Computed values

Compound & Symmetry & System & Theory & Calculated minimum direct band gap [eV] & observed \\
\hline
Sc2AlGaSiO8 & Cm & -1% biaxial strain in the (010) plane & DFT-PBEsol & 3.825 & - \\
MgGeN$_2$ & R-3m, rhombohedral & under biaxial strain of -1% in the (0001) plane & DFT-PBE & 3.026 & MgGeN2 (Pna21): band gap 4.28 eV (film, optical transmittance) \\
HfWO5 & Pmn21 & - & PBE0@PBE & 3.049 & - \\
ordered Hf$_{0.25}$Zr$_{0.75}$O$_2$ & P-4m2, tetragonal & uniaxial strain ∥ [110]: -3%, transverse dimensions constant & revPBE & 4.189 & - \\